DFT results

crystal	space group	case	method	result	experimental value
BaAg2SiS4	I222	-	r2SCAN+rVV10	cell volume per atom 23 Å3/atom	-
lead hafnate	R-3, rhombohedral	-	PBE	cell volume per atom 19 Å3/atom	PbHfO3 (Pbam): volume = 14.10 Å³/atom (100 K, diffraction)
BiAuCa2	Fm-3m, cubic	-	PBE	magnetic moment per atom 0.0 Bohr magnetons per atom	-
chalcopyrite magnesium germanium phosphide	-	-	r2SCAN+rVV10	magnetic moment per atom 0.0 Bohr magnetons per atom	-
Cr2LiNaS4	Imma, orthorhombic	transition: Curie	r2SCAN fit to orders	paramagnetic Curie temperature θp by total-energy mapping of magnetic orders 210 K; spin-wave bandwidth from exchange constants fitted to magnetic orderings 59 meV; spin stiffness D (fit to magnetic orderings) 36 meV Å²	-
MnK4SCl4	P3m1, trigonal	-	r2SCAN+rVV10	crystal density 2.30 g/cm³; ΔE vs. competing phases 47 meV per atom; crystal binding energy relative to isolated atoms 3.55 eV/atom	-
HfMnCsAsS2	Cmcm, orthorhombic	-	r2SCAN+rVV10	magnetic moment per atom 0.0 Bohr magnetons per atom	-
Co3NbHf2	P-3m1, trigonal	-	r2SCAN	formation energy per atom -0.3 eV/atom	-
manganese sulfide	I4/mmm, tetragonal	-	r2SCAN	largest local moment 3.95 Bohr magnetons; saturation magnetisation μ_0M_s 0.00 T; energy of the lowest non-ferromagnetic order relative to the ferromagnetic state -437.7 meV per magnetic atom	MnS (α, Fm-3m): ordered moment = 5 μB (for Mn, low temperature, neutron diffraction)
calcite-type vanadium borate	-	element: V	PBEsol+U+V	mean linear-response U 6.07 eV; mean linear-response V (metal–ligand) 1.03 eV; d-projected weight at the valence-band maximum (VBM) within PBEsol+U+V 28 %	-
Mn2TeO6	P-31m, trigonal	-	PBE	cell volume per atom 11 Å3/atom	-
KZnAs	P-6m2	-	PBE	theoretical minimum direct band gap 0.28 eV	-